Task: estimate the BEEF-vdW result for villiaumite (NaF).
Answer: lattice constant a 4.731 Å
In the lab, NaF (Fm-3m) shows a = 4.629 Å (rock salt).

Task: estimate the HSE06 result for tetragonal Fe2B (I4/mcm).
Answer: lattice constant a 5.201 Å and lattice constant c 4.238 Å
In experiments on Fe2B (I4/mcm), a = 5.109, c = 4.249 Å.

Task: estimate the B3LYP result for GdAl2 (Fd-3m).
Answer: lattice constant a 7.970 Å
In experiments on GdAl2 (Fd-3m), a = 7.906 Å (Cu2Mg type).

Task: estimate the r2SCAN+D3 result for sapphire (Al2O3).
Answer: lattice constant a 4.746 Å and lattice constant c 12.957 Å
Experiment gives Al2O3 (R-3c) a = 4.759 Å (α (corundum)).

Task: estimate the vdW-DF2 result for Nd3Te4 (I-43d).
Answer: lattice constant a 9.891 Å
Experiment gives it a = 9.43 Å (Th3P4 type).

Task: estimate the r2SCAN+rVV10 result for zircon-type EuVO4.
Answer: lattice constant a 7.216 Å and lattice constant c 6.349 Å
Experimentally, EuVO4 (I41/amd) has a = 7.19, c = 6.33 Å (ZrSiO4 type).

Q: What does PBEsol give for Hg3AsS4Br (P63mc)?
A: The lattice constant a is 7.440 Å and the lattice constant c is 9.290 Å.
In the lab, it shows a = 7.43, c = 9.364 Å (hexagonal).

Task: estimate the PBE result for chalcopyrite ZnGeP2 (I-42d).
Answer: lattice constant a 5.500 Å and lattice constant c 10.842 Å
When it is measured, a = 5.465 Å.

Task: estimate the rev-vdW-DF2 result for famatinite-type Cu3SbSe4.
Answer: lattice constant a 5.699 Å and lattice constant c 11.341 Å
Experimentally, it has a = 5.654, c = 11.256 Å (298 K).

Q: What does optB88-vdW give for wolframite InNbO4?
A: The lattice constant a is 4.878 Å, the lattice constant b is 5.845 Å, the lattice constant c is 5.190 Å and the cell angle β is 91.03 degrees.
As measured, InNbO4 (P2/c) has a = 4.843, b = 5.771, c = 5.149 Å (powder X-ray diffraction at ambient conditions, on the paper's own axes).

Q: What does SCAN give for vulcanite CuTe?
A: The lattice constant a is 3.214 Å, the lattice constant b is 3.942 Å and the lattice constant c is 7.321 Å.
Experimentally, it has a = 3.15 Å (powder X-ray diffraction, on the paper's own axes).

Q: What does PBE give for karrooite (MgTi2O5) (Cmcm)?
A: The lattice constant a is 3.751 Å, the lattice constant b is 9.809 Å and the lattice constant c is 10.123 Å.
In experiments on MgTi2O5 (Cmcm), a = 3.745, b = 9.728, c = 9.99 Å (diffraction, on the paper's own axes).

Task: estimate the HSEsol result for CsCl-type YIr.
Answer: lattice constant a 3.380 Å
In experiments on it, a = 3.4 Å (diffraction).

Q: What does HSE06+D3 give for L21 Ni2TaAl?
A: The lattice constant a is 5.854 Å.
Experiment gives it a = 5.96 Å.

Q: What does OFR2 give for D022 VAl3?
A: The lattice constant a is 3.736 Å and the lattice constant c is 8.220 Å.
In the lab, it shows a = 3.78, c = 8.321 Å (diffraction).

Q: What does vdW-DF-cx give for scheelite-type CaMoO4 (I41/a)?
A: The lattice constant a is 5.213 Å and the lattice constant c is 11.335 Å.
When it is measured, a = 5.225, c = 11.432 Å (powellite, synthetic, annealed at 1000 C).

Task: estimate the HSEsol result for CePt (Cmcm).
Answer: lattice constant a 3.887 Å, lattice constant b 10.820 Å and lattice constant c 4.529 Å
When it is measured, a = 3.884, b = 10.845, c = 4.516 Å (diffraction, on the paper's own axes).

Task: estimate the RPBE result for pyrite-type NiS2 (Pa-3).
Answer: lattice constant a 5.716 Å
In the lab, it shows a = 5.676 Å (135 K, diffraction).

Task: estimate the HSE06 result for Na2MoO4 (Fd-3m).
Answer: lattice constant a 9.119 Å
Experimentally, it has a = 9.109 Å (298 K, diffraction).

Task: estimate the PBE0 result for vysotskite (PdS).
Answer: lattice constant a 6.452 Å and lattice constant c 6.618 Å
As measured, it has a = 6.429, c = 6.608 Å (diffraction).

Task: estimate the PBE0 result for GaCl3 (C2/m).
Answer: lattice constant a 12.911 Å, lattice constant b 7.513 Å, lattice constant c 7.630 Å and cell angle β 127.95 degrees

Q: What does r2SCAN+rVV10 give for Ruddlesden-Popper Sr2TiO4 (I4/mmm)?
A: The lattice constant a is 3.876 Å and the lattice constant c is 12.552 Å.
Experiment gives it a = 3.89, c = 12.609 Å (tetragonal Ruddlesden-Popper n=1, ceramic, powder XRD).

Q: What does r2SCAN+D3 give for Cs2HgSn3Se8 (P212121)?
A: The lattice constant a is 7.984 Å, the lattice constant b is 12.709 Å and the lattice constant c is 18.613 Å.
When it is measured, a = 7.92, b = 12.666, c = 18.538 Å (293 K, diffraction, on the paper's own axes).

Task: estimate the rVV10 result for filled skutterudite CeRu4Sb12.
Answer: lattice constant a 9.483 Å
As measured, CeRu4Sb12 (Im-3) has a = 9.266 Å (X-ray diffraction).